cubic K2NaYF6 by AFQMC on the volume (with the RPA's size correction) -> volume from auxiliary-field quantum Monte Carlo 16.59 Å3/atom, relative AFQMC correction to the equilibrium volume -0.2 %
strontium aluminum selenide SrAl2Se4 (C2/c) by AFQMC on the volume (with the RPA's size correction) -> volume from auxiliary-field quantum Monte Carlo 27.00 Å3/atom, relative AFQMC correction to the equilibrium volume -3.3 %, AFQMC bulk modulus 22.9 GPa
In2Si2O7 (C2/m) by AFQMC on the volume (with the RPA's size correction) -> volume from auxiliary-field quantum Monte Carlo 11.94 Å3/atom, relative AFQMC correction to the equilibrium volume -0.4 %, AFQMC bulk modulus 176 GPa; vs experiment: volume 11.89 Å³/atom (300 K, diffraction)
ordered InSb0.5P0.5 (I-42d) by AFQMC on the volume (with the RPA's size correction) -> volume from auxiliary-field quantum Monte Carlo 29.27 Å3/atom, relative AFQMC correction to the equilibrium volume -2.7 %, AFQMC bulk modulus 69 GPa